Simulation summary

K3Cr2P3S12 (space group P21/c) | optB88-vdW (remark: it relaxed far from the starting structure) | volume: 26 Å³/atom [lab value: volume = 25.68 Å³/atom (diffraction)]
alpha-Nb2C (space group Pnma) | PBE+D3 | formation energy: -0.5 eV/atom [lab value: Nb2C (cph metal sublattice): formation enthalpy = -195 kJ/mol (298 K)]